formula & symmetry & system & theory & remark & result & experiment \\
\hline
CuPt-ordered InP$_{0.5}$As$_{0.5}$ & - & - & GGA-PBEsol & doubtful & shear modulus (Hill average) 28.32 GPa; Young's modulus (Hill average) 73.29 GPa; elastic constant C11 103.4 GPa; elastic constant C12 42.30 GPa; elastic constant C13 33.06 GPa; elastic constant C33 110.1 GPa & - \\
cuprite-type argentous oxide & - & - & GGA-PBEsol & - & volume 17.3 Å³/atom & volume 17.50 Å³/atom (diffraction) \\
Co$_2$Fe$_5$Ni$_2$Pd & P4/mmm, No. 123 & +1.5% uniaxial deformation along [001], cell otherwise fixed & GGA-PBE & doubtful & energy relative to the unstrained cell 1.875 meV/atom & - \\
AgCu$_5$NiPt & Pmm2, No. 25 & uniaxial strain ε = +0.75% along [001] & SevenNet-0 (machine-learned potential) & - & energy relative to the unstrained cell 0.190 meV/atom; uniaxial stress, positive in tension 0.640 GPa & - \\
CuAl$_2$ (copper dialuminide) & Fm$\bar{3}$m, No. 225 & using the PtAl$_2$ cell parameters & rSCAN & - & computed band gap 0.00 eV & unstrained CuAl2 (CuAl2 type, I4/mcm): band gap 0 eV (a metal, no gap) \\
ordered Ge$_{0.5}$Si$_{0.5}$O$_2$ & I$\bar{4}$m2, No. 119 & - & SevenNet-0 (machine-learned potential) & without LO-TO splitting & highest zone-center phonon 864 cm-1 & - \\
LaPd2Sb2 & P4/nmm & +1% biaxial strain in the (100) plane & r²SCAN & - & volume 23.1 Å³/atom & - \\
LaPbSc & I4/mmm, No. 139 & - & r²SCAN & - & density of states within about 0.2 eV of the Fermi level 1.417 states/eV per atom; shear modulus (Hill average) 28.21 GPa; Young's modulus (Hill average) 72.61 GPa; elastic constant C11 89.28 GPa; elastic constant C12 44.61 GPa; elastic constant C13 32.19 GPa & - \\
rutile GeO2 & P42/mnm & - & r²SCAN+D3(BJ) & - & computed band gap 2.32 eV & optical gap 5.35 eV (rutile, direct-allowed transition) \\
ordered Zr$_{0.5}$Ti$_{0.5}$O$_2$ & Cm, No. 8 & (001) plane strained biaxially by +3% & GGA-PBEsol & - & computed smallest direct gap 2.648 eV & unstrained Zr0.5Ti0.5O2 (alloy, Pbcn): band gap 3.65 eV (diffuse reflectance at room temperature) \\
cubic boron monoarsenide & - & - & GGA-PBEsol & - & static dielectric constant 10.0 & - \\
As$_2$ScV & R$\bar{3}$m, No. 166 & (0001) plane strained biaxially by -0.8% & PET-OMat-S (machine-learned potential) & - & energy relative to the unstrained cell 0.872 meV/atom; mean in-plane stress, positive in tension -1.030 GPa & - \\
MoW3S2Se6 & - & sheet, +1.5% biaxial strain in its plane & GGA-PBE & doubtful & ionization potential 5.20 eV & - \\
BaI$_4$Li$_2$ & P$\bar{4}$2m, No. 111 & - & PET-OMAD-S (machine-learned potential) & - & formation energy -1.48 eV/atom & - \\
AlBIn$_2$Sb$_4$ & Cm, No. 8 & - & GGA-PBEsol & - & volume 28.4 Å³/atom & - \\
InScAl2O6 & I-42m & - & GGA-PBE & doubtful: it includes the strain energy of another functional's geometry & formation energy -2.54 eV/atom & - \\
ScTaO$_4$ (scandium orthotantalate) & Cmmm, No. 65 & - & LAK & - & hole mass (harmonic mean over directions) 2.082 m_e & - \\
CoFeNi$_6$ & P4/mmm, No. 123 & - & GGA-PBE & - & magnetic moment 1.05 μB/atom & - \\
PbSnO$_3$ (lead metastannate) & Pm$\bar{3}$m, No. 221 & at 5 GPa & WC & - & volume 13.5 Å³/atom & PbSnO3 (Fd-3m) at ambient pressure: volume 15.39 Å³/atom (diffraction) \\
cubic aluminum monophosphide & - & - & r²SCAN & without LO-TO splitting & highest zone-center phonon 440 cm-1 & zone-centre TO phonon 54.3 meV \\
orthorhombic tridymite (SiO2) & C2221 & - & GGA-PBE & - & volume 15.7 Å³/atom & volume 15.08 Å³/atom (diffraction) \\
fcc cobalt metal & - & - & GGA-PBE & - & volume 10.9 Å³/atom & volume 11.13 Å³/atom (291 K, diffraction) \\
layered Li2MnO3 & C2/m & - & PW91 & not the ground state & largest spin moment on one atom 2.692 μB & ordered moment 2.296 μB (single crystal, for Mn, 10 K, single-crystal neutron diffraction) \\
CrGe$_3$Y & P6$_3$/mmc, No. 194 & ferromagnetic & optB88-vdW & - & density of states within about 0.2 eV of the Fermi level 0.350 states/eV per atom; spin polarisation near the Fermi level -52.50 %; largest spin moment on one atom 1.417 μB & - \\
Ba$_2$O$_6$TaTi & P4/mmm, No. 123 & uniaxial strain ε = +1.6% along [001] & r²SCAN & - & mean transverse strain -0.348 % & - \\
C$_7$Si$_5$ & P3m1, No. 156 & - & GGA-PBE & - & computed band gap 0.00 eV & - \\
ordered Sc$_{0.5}$Al$_{0.5}$N & C2/m, No. 12 & - & PET-MAD-S 1.6 (machine-learned potential) & - & formation energy -1.73 eV/atom & - \\
WC-type NbN & P-6m2 & - & GGA-PBEsol & - & lowest optical phonon at the zone centre (negative if imaginary) 525.8 cm⁻¹ & - \\
hcp copper & P6$_3$/mmc, No. 194 & (10$\bar{1}$0) plane strained biaxially by +1.5% & LDA & - & density of states within about 0.2 eV of the Fermi level 0.307 states/eV per atom; mean Fermi velocity 10.13 10⁵ m/s; energy relative to the unstrained cell 4.660 meV/atom; mean in-plane stress, positive in tension 4.127 GPa & - \\
ordered Mg$_{0.25}$Cd$_{0.25}$Zn$_{0.5}$O & Pm, No. 6 & (100) plane strained biaxially by +1% & GGA-PBE & - & computed smallest direct gap 0.769 eV & - \\
rock-salt indium mononitride & Fm$\bar{3}$m, No. 225 & - & r²SCAN & without LO-TO splitting & highest zone-center phonon 284 cm-1 & InN (F-43m): highest zone-centre phonon 457 cm⁻¹ (film, Raman scattering) \\
SrSnO$_3$ (strontium tin oxide) & P4/mbm, No. 127 & +1.6% equibiaxial strain in (001), other strain components zero & GGA-PBE & - & energy relative to the unstrained cell 6.077 meV/atom; mean in-plane stress, positive in tension 4.527 GPa & - \\